First-principles data

- CsSnClI2 (Pmmm): GGA-PBE K0 15 GPa
- SnO2 (P6222): GGA-PBE formation energy -1.23 eV/atom [lab value: SnO2 (rutile, P42/mnm): formation enthalpy -138.8 kcal/mol]
- strontianite (SrCO3) (Pnma), in the unit cell of CaCO3: PBEsol+D3 hole eff. mass (directional harmonic avg.) 2.101 mₑ
- γ-Li3AsO4, (001)-plane biaxial strain: -0.75%: SevenNet-0+D3(BJ) (machine-learned potential) atomic volume 10.7 Å^3/atom
- CsPbClI2 (Pmmm): GGA-PBE formation energy -1.26 eV/atom
- ordered Ba0.5Sr0.5TiO3 (I4mm), ε_biax = +2.4% in the (001) plane, all other strains zero: rigid-ion Morse (force field) (remark: doubtful) E_strain 15.13 meV/atom, average in-plane stress (tensile positive) 7.592 GPa
- perovskite BaZrS3 (Pnma), (010)-plane biaxial strain: +3%: GLLB-SC calculated lowest direct bandgap 2.291 eV [lab value: unstrained BaZrS3 (Pnma): band gap 1.78 eV (powder, diffuse reflectance)]
- WCrO6 (P4/mmm): PET-OMat-S (machine-learned potential) C44 57.49 GPa